Calculated properties

InZr2N (R-3m), at the lattice parameters of Ti2InN; r2SCAN meta-GGA; bulk resistivity at room temperature 14.5 micro-ohm cm
La2MgSiO6 (I4/m), -2.4% equibiaxial strain in (001); DFT (PBEsol); volume 10.6 Å^3/atom
SrLaAgIn (F-43m); DFT (PBEsol); minimum optical phonon frequency ω_min at the Γ point (imaginary modes negative) 56.70 cm-1; electron-phonon coupling parameter 0.583; electron mean free path λ (300 K) 3.575 nm
ordered BaGa0.5Al0.5 (R3m), +1.5% equibiaxial strain in (0001); r2SCAN meta-GGA (remark: without LO-TO splitting); ω_max(Γ) 282 cm-1
SnPtS4 (P-3m1); DFT-LDA; calculated VBM–CBM gap 0.65 eV
RbCl2 (C2/m); DFT (PBEsol); minimum optical phonon frequency ω_min at the Γ point (imaginary modes negative) 29.22 cm-1
SiGe9 (I-4m2), +1.6% uniaxial strain along [110], other dimensions held; GFN1-xTB (tight binding); elastic strain energy 2.005 meV/atom; σ_uniaxial (tensile > 0) 1.654 GPa
Tl2PbI2Cl2 (Cm); MVS; electron effective mass 0.79 mₑ
AuSc3 (Pm-3n); PET-OMat-S (machine-learned potential); formation energy from the elements -0.34 eV per atom
AlZnAgSc (F-43m), +3% equibiaxial strain in (001); MACE-MPA-0 (machine-learned potential) (remark: without LO-TO splitting); ω_max(Γ) 237 cm-1
RhClIBr (C2); HSE06+D3; D_calc 5.098 g/cm3; average nearest-neighbor distance 2.451 Å; unit-cell parameter a 6.463 Å; b-axis lattice constant 10.85 Å; lattice constant c 6.666 Å; conventional-cell β 105.9 deg
PdKRbH2 (I4mm); DFT (PBEsol); electron effective mass 0.31 mₑ
PdCaF6 (Fm-3m); DFT (PBEsol); minimum optical phonon frequency ω_min at the Γ point (imaginary modes negative) -49.59 cm-1; direction-averaged optical dielectric constant 2.357; n_∞ (orientational average) 1.535; birefringence (n_e − n_o) 0.000
cobalt disilicide (CoSi2) (P4/mmm); WC; volume 12.4 Å^3/atom; vs expt.: CoSi2 (Fm-3m): volume 12.87 Å³/atom (diffraction)
ordered LiMg0.5Zn0.5As (P-4m2); DFT (PBEsol); bulk modulus K 54 GPa
GeTiO4 (P2/c), at the lattice parameters of GeSiO4; r2SCAN meta-GGA; average nearest-neighbor distance 1.796 Å; average distance from the Ti site to its 6 nearest neighbors 1.877 Å
AlB7N8 (P3m1), -0.5% equibiaxial strain in (0001); mBJ; calculated VBM–CBM gap 4.56 eV
V2RuTiN4 (P3m1); DFT (PBEsol); volume 10.4 Å^3/atom
Si6Ge5C (P31m); PET-OMat-S (machine-learned potential); highest phonon frequency at q = 0 for the cell used in the calculation 652.5 cm-1; energy of mixing ΔE_mix (reference states: SiC and SiGe, both in space group P63mc) 108.7 meV/atom
BiTaLi2O6 (R3), +1.5% equibiaxial strain in (0001); DFT-LDA; calculated VBM–CBM gap 1.61 eV
ilmenite-type LiNbO3 (R-3); DFT-LDA; calculated VBM–CBM gap 4.04 eV; vs expt.: LiNbO3 (R3c): band gap 3.88 eV (UV absorption edge)
ordered K0.5Rb0.5HF2 (I422), external pressure of 8 GPa; DFT (PBEsol); static dielectric constant 4.8
KCsS (R-3m); r2SCAN meta-GGA; formation energy from the elements -1.23 eV per atom
GaHg2CuSe2S2 (P1); vdW-DF-cx; energy of mixing ΔE_mix (reference states: CuHg2GaSe4 and CuHg2GaS4, both in space group I-4) 0.517 meV/atom
D019 Ti3In (P63/mmc); DFT-LDA; density of states N(E) averaged over approximately E_F ± 0.2 eV 1.050 states/eV per atom
scandium(III) selenide (Sc2Se3) (P21/m); ωB97X; calculated VBM–CBM gap 6.29 eV; vs expt.: Sc2Se3 (Fddd): band gap 2.13 eV
strontium stannate (SrSnO3) (C2/m), at the lattice parameters of CaSnO3; DFT (PBEsol); static dielectric constant 11.5; vs expt.: unstrained SrSnO3 (perovskite, Pnma): static permittivity 18 (ceramic, 293 K, at 1 MHz)
In2B3As3Sb2 (Imm2), external pressure of 16 GPa; HSE12s; calculated VBM–CBM gap 0.00 eV
Zn3CaGe (I4mm); PET-OMat-S (machine-learned potential) (remark: without LO-TO splitting); ω_max(Γ) 219 cm-1
Sr2CuZn (R3m); r2SCAN+D3(BJ); elastic stiffness constant C13 12.64 GPa; elastic stiffness constant C33 31.01 GPa; elastic stiffness constant C44 6.66 GPa; ν (Hill average) 0.329; polycrystalline longitudinal sound velocity 3.053 km/s; transverse wave speed c_T in a polycrystalline solid 1.542 km/s
MgNiP (P63/mmc); DFT (PBEsol); minimum optical phonon frequency ω_min at the Γ point (imaginary modes negative) 80.15 cm-1
Ni2CuAl (I4/mmm); PET-OMat-S (machine-learned potential); bulk modulus K 167 GPa